Computed values

crystal  symmetry  system  functional  remark  result  experiment
tetragonal intermetallic V5CrFe4  P4/mmm  -  r2SCAN  doubtful; without LO-TO splitting  top zone-centre optical mode 300 cm^-1  -
monoclinic Mo2Sr2CP2  C2/m  on the lattice of Sr2Mn2CP2  r2SCAN  -  mean nearest-neighbor separation 2.292 angstrom; average first-shell bond length around the Mo site 1.914 angstrom  -
SrLuCuS2Se  Cmcm  -  PBEsol  -  ΔHf -1.65 eV atom⁻¹  -
monoclinic Zn2Cd2Se3Te  C2  -0.5% biaxial strain in the (001) plane  Stillinger-Weber (force field)  -  volume per atom 26.4 Å^3/atom  -
rhombohedral HfTaC2 (hafnium tantalum carbide)  R-3m  -3% biaxial strain in the (10-10) plane  r2SCAN  -  electronic density of states near the Fermi level (within about 0.2 eV) 0.249 states/eV per atom; average Fermi velocity 7.967 10⁵ m/s; mean in-plane normal stress in the tension-positive convention -21.88 GPa  -
tetragonal Rb2LiAuH6 (rubidium lithium gold hydride)  I4/mmm  -1% uniaxial strain along [100]  HSE06  doubtful  harmonic mean of the directional hole effective masses 0.860 m_e  -
CuAl6  I4/mmm  -1.5% biaxial strain in the (001) plane  SevenNet-0 (machine-learned potential)  -  volume per atom 15.5 Å^3/atom  -
rhombohedral intermetallic W2CoCuAl4  R-3m  -  r2SCAN  -  crystallographic density Dx 9.038 g/cm^3; mean nearest-neighbor separation 2.496 angstrom; unit cell dimension a 4.319 angstrom; unit-cell parameter c 20.41 angstrom; mean distance between the tungsten site and the 14 closest atoms 2.797 angstrom  -
hexagonal TaSe2 (tantalum selenide)  P-6m2  -  rev-vdW-DF2  -  volume per atom 21.9 Å^3/atom  TaSe2 (P63/mmc): volume = 21.75 Å³/atom (diffraction)
Co3Pd4Ni  Pmm2  +1% uniaxial strain along [010]  EAM (force field)  -  volume per atom 13.2 Å^3/atom  -
cubic In3S4 (indium sulfide)  Fd-3m  -  r2SCAN  -  volume per atom 24.1 Å^3/atom  volume = 22.02 Å³/atom (diffraction)
tetragonal intermetallic MgY2  I4/mmm  +1.5% biaxial strain in the (100) plane  MEAM (force field)  -  volume per atom 29.3 Å^3/atom  -
tetragonal intermetallic Cr4Mg  I4/m  -  PBEsol  -  electronic density of states near the Fermi level (within about 0.2 eV) 0.852 states/eV per atom; G_Hill 55.89 GPa; Young's modulus (Voigt–Reuss–Hill average) 152.6 GPa; C11 246.5 GPa; C12 171.0 GPa; C13 126.7 GPa  -
Sc5SiTe4  I4/m  +4.5% biaxial strain in the (001) plane  OFR2  -  electronic density of states near the Fermi level (within about 0.2 eV) 0.644 states/eV per atom  -
cubic Ca2AlNbO6 (calcium aluminum niobium oxide)  Fm-3m  -  vdW-DF2  -  softest optical mode frequency at q = 0 (negative if unstable) -197.8 cm^-1  -
cubic LaSn2TaO6 (lanthanum tin tantalum oxide)  Fm-3m  -  PBEsol  -  softest optical mode frequency at q = 0 (negative if unstable) -232.1 cm^-1; strong-absorption onset (α = 10 μm⁻¹) 2.520 eV; 589 nm reflectivity 28.60 %; real refractive index (589 nm) 3.284; real refractive index (193 nm) 1.265; extinction coefficient κ (λ = 193 nm) 1.678  -
tetragonal Li4SnS4 (lithium tin sulfide)  I-42m  -  WC  -  bulk modulus B0 19 GPa  -
hexagonal intermetallic PdNi5  P-62m  -  PBEsol+SOC  -  magnetic moment per atom 0.59 Bohr magnetons per atom  -
HfPt2S6  P-31m  -  GW (G₀W₀@r2SCAN)  -  computed electronic band gap 1.99 eV  -
2H-TaS2  P63/mmc  -  LDA  -  ΔHf -1.29 eV atom⁻¹  formation enthalpy = -354 kJ/mol (powder, Kubaschewski's thermochemical tables)
Ti3Rh6Fe2Ir  C2/m  -  PET-OMat-S (machine-learned potential)  -  bulk modulus B0 163 GPa  -
Ni3AgSb2Bi  Cm  -0.75% uniaxial strain along [001]  r2SCAN  -  first-shell Ag bond distance (max.) 3.334 angstrom; mean transverse normal strain 0.289 %  -
ScAgSe2  R-3m  -  rVV10  -  volume per atom 22.7 Å^3/atom  -
orthorhombic CGe2Si5  Pmm2  -  r2SCAN  -  ΔHf 0.22 eV atom⁻¹  -